Compound; Symmetry; System; Theory; Remark; Highest Γ-point phonon frequency [cm-1]; lab value
ZnCu2Ni; P4/mmm, tetragonal; -3% uniaxial strain along [001]; DFT (PBE); without LO-TO splitting; 252; -
TaTe2; -; two-dimensional crystal; DFT (PBE); without LO-TO splitting; 202; -
Ge5Si7; P3m1, trigonal; -; DFT (PBE); without LO-TO splitting; 481; -
zinc-blende InP; F-43m, cubic; -3% biaxial strain in the (001) plane; PBE+D3(BJ); without LO-TO splitting; 313; unstrained InP (zinc blende, F-43m): highest zone-centre phonon = 305 cm⁻¹ (single crystal, 300 K, Raman scattering)
RhO2; -; two-dimensional crystal, -2% biaxial strain in its plane; DFT (PBEsol); without LO-TO splitting; 582; -
MoTi6Sc; P-6m2, hexagonal; -; PET-OMAD-S (machine-learned potential); without LO-TO splitting; 278; -
HfSeS; P-3m1, trigonal; +1.5% biaxial strain in the (0001) plane; PET-MAD-S 1.6+D3(BJ) (machine-learned potential); without LO-TO splitting; 311; -
Sr2NF; R-3m, rhombohedral; -; optB88-vdW; without LO-TO splitting; 436; -
IrO2; Pa-3; -; DFT (PBEsol); without LO-TO splitting; 694; IrO2 (rutile, P42/mnm): highest zone-centre phonon = 752 cm⁻¹ (A1g, highest of Raman-active modes only, Raman scattering)
monoclinic InSe; C2/m, monoclinic; +1.5% biaxial strain in the (010) plane; PET-OMAD-S+D3(BJ) (machine-learned potential); without LO-TO splitting; 211; unstrained InSe (γ (3R), R3m): highest zone-centre phonon = 225 cm⁻¹ (single crystal, A1 nonpolar mode, Raman scattering)
zinc-blende SiGe; F-43m; -1.6% biaxial strain in the (001) plane; DFT (PBEsol); without LO-TO splitting; 416; Si0.5Ge0.5 (diamond-type random alloy, Fd-3m): highest zone-centre phonon = 490 cm⁻¹ (film, 300 K, Raman scattering)
δ′-Al3Li; -; -; DFT (PBEsol); without LO-TO splitting; 372; -
15R-SiC; -; -1.2% biaxial strain in the (0001) plane; DFT (PBEsol); without LO-TO splitting; 934; unstrained SiC (15R, R3m): highest zone-centre phonon = 965 cm⁻¹ (Raman)
GaInCuO4; Imma, orthorhombic; -; MACE-MPA-0 (machine-learned potential); without LO-TO splitting; 525; -
AlInLi2; Fm-3m, cubic; on the lattice of Li2AgAl; PET-MAD-S 1.6 (machine-learned potential); without LO-TO splitting; 403; -
Zn2NBr; P3m1, trigonal; on the lattice of Zn2NI; vdW-DF-cx; without LO-TO splitting; 584; -
hexagonal BN; -; at 2 GPa; rev-vdW-DF2; without LO-TO splitting; 1357; BN (hexagonal, AA' stacking, P63/mmc) at ambient pressure: highest zone-centre phonon = 1366 cm⁻¹ (Raman spectroscopy)
TiPt6Si2; P-62m, hexagonal; -; PET-OMAD-S (machine-learned potential); without LO-TO splitting; 346; -
SnMoTe4; -; sheet; DFT (PBE); without LO-TO splitting; 223; -
α-Zr; P63/mmc, hexagonal; -; WC; without LO-TO splitting; 162; -
WTaC; P3m1, trigonal; -; PET-OMat-S (machine-learned potential); without LO-TO splitting; 651; -
Hg2La; P6/mmm, hexagonal; -2% biaxial strain in the (0001) plane; DFT (r2SCAN); without LO-TO splitting; 127; -
HfTiN2; Pmmn; -2% biaxial strain in the (001) plane; DFT (PBE); without LO-TO splitting; 589; -
ZnCd3S3Se; R3m, rhombohedral; +1.6% biaxial strain in the (10-10) plane; PET-OMat-S+D3(BJ) (machine-learned potential); without LO-TO splitting; 282; -
B1 YAs; -; -; rSCAN; without LO-TO splitting; 177; -
AlInMgO4; R3m, rhombohedral; -; MACE-MPA-0 (machine-learned potential); without LO-TO splitting; 670; -
SnSiO4; Cmmm, orthorhombic; -; LDA+U; without LO-TO splitting; 848; -
LuGaAl2O6; R3; -; DFT (PBE); without LO-TO splitting; 674; -
Zn2TeS; P-4m2, tetragonal; -; BLYP; without LO-TO splitting; 234; -
Cs2SnI6; Fm-3m; +1% biaxial strain in the (110) plane, other dimensions held; PBE+D3; without LO-TO splitting; 143; -
HgCd2MgSe4; Pmm2, orthorhombic; -; DFT (PBE); without LO-TO splitting; 270; -
2H-Si; -; +2.4% biaxial strain in the (0001) plane; DFT (PBEsol); without LO-TO splitting; 491; unstrained Si (4-layer polytype, P63/mmc): highest zone-centre phonon = 516 cm⁻¹ (powder, Raman at room temperature)